Computed values

At the PBE level, ZnBeMg$_{2}$Te$_{4}$ in R3m, #160 shows a theoretical E$_{g}$ (direct) of 1.722 eV.
According to HSE06, TaPb$_{2}$ScO$_{6}$ in Amm2, #38 has a theoretical E$_{g}$ (direct) of 3.896 eV.
According to GLLB-SC, CsO in Immm, #71 (pressurized to 4 GPa) has a theoretical E$_{g}$ (direct) of 4.678 eV.
At the PBEsol level, ZrO$_{2}$ in Pca2$_{1}$, #29 shows a theoretical E$_{g}$ (direct) of 3.955 eV. Experiment gives ZrO2 (monoclinic, P21/c) a smallest direct gap of 5.3 eV (electron energy loss spectroscopy).
At the GLLB-SC level, high tridymite (SiO$_{2}$) shows a theoretical E$_{g}$ (direct) of 10.06 eV. Experiment gives SiO2 (P42/mnm) an optical gap of 8.75 eV (single crystal, 290 K, optical absorption threshold).
At the rSCAN level, a freestanding sheet of SnGeSeTe (+1.6% in-plane uniaxial strain perpendicular to the shortest lattice vector, other dimensions fixed) shows a theoretical E$_{g}$ (direct) of 0.939 eV.
According to PBEsol, TaAlLi$_{4}$O$_{6}$ in Amm2, #38 (-1.5% (100) biaxial strain) has a theoretical E$_{g}$ (direct) of 3.546 eV.
At the r2SCAN+D3(BJ) level, an atomically thin sheet of S1 Sb2 Se1 Te1 (isotropic in-plane strain of +3%) shows a theoretical E$_{g}$ (direct) of 1.164 eV.
According to revPBE, CaBa$_{2}$TeO$_{6}$ in Fm$\bar{3}$m, #225 has a theoretical E$_{g}$ (direct) of 3.106 eV.
At the HSE06@PBE level, ZrHfCa$_{2}$O$_{6}$ in Fm$\bar{3}$m, #225 (fixed Sr$_{2}$HfZrO$_{6}$ cell) shows a theoretical E$_{g}$ (direct) of 5.315 eV.
According to PBEsol, HfGeZr2O8 in I-42m has a theoretical E$_{g}$ (direct) of 4.348 eV.
According to r²SCAN, Ge3S4Se2 in P-3m1 (on the lattice of Sn3S4Se2) has a theoretical E$_{g}$ (direct) of 0.329 eV.
At the PBE0 level, ε-FeSi in P2$_{1}$3, #198 (+1% (111) biaxial strain) shows a theoretical E$_{g}$ (direct) of 2.285 eV. Experimentally, unstrained FeSi (cubic FeSi (B20), P213) has a smallest direct gap of 0.07 eV (single crystal, 7 K, spectroscopic ellipsometry).
At the GLLB-SC level, HfSiC$_{2}$ in Cm, #8 (sheared by +1.2% between the [001] and [010] axes) shows a theoretical E$_{g}$ (direct) of 1.877 eV.
At the GW (G0W0 from PBE) level, NaBr$_{2}$F in P4/mmm, #123 shows a theoretical E$_{g}$ (direct) of 2.832 eV.
At the B3LYP level, CaCl2-type CaBr$_{2}$ in Pnnm, #58 (+2.4% (100) biaxial strain) shows a theoretical E$_{g}$ (direct) of 6.165 eV.